PET-OMat-S+D3(BJ) (machine-learned potential) predicts that Na$_4$TeO$_5$ (P$\bar{1}$) (-3.6% isotropic strain within the (100) plane) has a V/N of 11.5 A^3/atom. As measured, unstrained Na4TeO5 (P-1) has a volume of 11.88 Å³/atom (diffraction). r²SCAN predicts that zinc-blende HgSe (F-43m) (+0.75% biaxial strain in the (001) plane) has a strain energy per atom of 0.305 meV per atom and an avg. in-plane stress (+ = tension) of 0.239 GPa.